DFT results

When ErPt in Pnma is calculated with r2SCAN, the cell volume per atom is 21 Å^3/atom.
When ZrTe₃ in P2₁/m, #11 is calculated with r2SCAN+D4, the magnetic moment per atom is 0.0 μB/atom.
We ran DD-RSH-CAM with spin-orbit coupling on Mg₅CdS₆ in P31m, #157 and found that its offset of the lowest direct gap above the band gap calculated with DD-RSH-CAM is 0.00 eV.
We ran r2SCAN on CrHf4N5 in R-3m and found that its maximum atomic magnetic moment μ_max is 2.19 Bohr magnetons, its magnetic polarization J is 0.25 T, its magnitude of the spin polarisation P at the Fermi energy is 16 % and its energy by which FM order is favored over the best competing order is 4 meV per magnetic atom.
We ran r2SCAN+rVV10 on Ag₂In₂Se₃S in C2, #5 and found that its minimum swap energy ΔE_swap over pairs of unlike atoms is 1.05 eV.
We ran r2SCAN on La3CoGe3 in Imm2 and found that its magnetic moment per atom is 0.0 μB/atom.
We ran r2SCAN+rVV10 on Pb₃GeI₈ in R-3m, #166 and found that its magnetic moment per atom is 0.0 μB/atom.
We ran G0W0 with spin-orbit coupling on Bi4O7 in P-1 and found that its calculated band gap Eg is 2.4 eV. As measured, it has a band gap of 1.89 eV (optical gap quoted from earlier work).